First-principles data

In experiments on Cu3N (Pm-3m), the formation enthalpy is 17.78 kcal/mol (298 K). At the r2SCANh level, Cu3N in Pm-3m shows a formation energy of 0.19 eV per atom.
In the lab, Tl3TaS4 (I-43m) shows an optical gap of 2.6 eV (optical transmittance edge). At the r2SCANh level, Tl3TaS4 in No. 217 shows a calculated band gap of 3.39 eV.
In experiments on V2AlC (P63/mmc), the formation enthalpy is -188 kJ/mol (give or take 0.037, at 298 K, from a reaction's equilibrium temperature). At the optB86b-vdW level, V2AlC MAX phase in No. 194 shows a formation energy of -0.56 eV per atom.
At the B3LYP level, cubic Lu2O3 shows an elastic constant C33 of 239 GPa, an elastic constant C44 of 82.1 GPa and an elastic constant C66 of 82.1 GPa.